[DFT (PBEsol)] PdNiSn (space group P4/nmm) (remark: without LO-TO splitting): highest phonon wavenumber at q = 0 (without LO–TO splitting) = 242 1/cm
[PBEsol+DMFT] Co5AlCu (space group I4mm): maximum long-time d-shell magnetic moment in the paramagnetic phase = 0.933 Bohr magnetons, largest instantaneous d-shell magnetic moment = 1.645 Bohr magnetons, quasiparticle mass renormalization = 2.325
[mBEEF] NaBiS2 (space group Cm) (remark: doubtful: it includes the strain energy of another functional's geometry): enthalpy of formation = -0.7 eV/atom
[WC] HfSe2 (space group Pa-3): computed bandgap energy = 0.0 eV; vs expt.: HfSe2 (P-3m1): band gap = 1.24 eV (300 K, transmittance and thermoreflectance)
[SevenNet-l3i5 (machine-learned potential)] Li2CaMgBr6 (space group R3): B0 = 25 GPa
[HSE06 hybrid DFT] Mg3PdAu5Zn3 (space group Imm2), +0.5% uniaxial deformation along [100]: computed bandgap energy = 0.0 eV
[PET-MAD-S 1.6 (machine-learned potential)] RbKPb2Bi2 (space group P3m1): B0 = 18 GPa
[r2SCAN meta-GGA] UCo2Ge2 (space group I4/mmm) (remark: doubtful): atomic volume = 16 Å³ per atom; vs expt.: volume = 15.81 Å³/atom (diffraction)
[HSE06 hybrid DFT] SnGeO3 (space group P-31m): computed bandgap energy = 2.2 eV
[PET-OMat-S (machine-learned potential)] HfTiMoPd (space group P4mm): polycrystalline shear modulus in the Voigt-Reuss-Hill approximation = 49.63 GPa, Young's modulus (Voigt–Reuss–Hill average) = 134.4 GPa, elastic stiffness coefficient c11 = 224.9 GPa, elastic stiffness coefficient c12 = 136.1 GPa, elastic stiffness coefficient c13 = 104.8 GPa, elastic stiffness coefficient c33 = 240.8 GPa
[HSEsol] C4H12Br4FeAs (space group F-43m), under 1 GPa pressure: computed bandgap energy = 3.1 eV
[HSE12] SiSb (space group R3m): computed direct band gap = 1.764 eV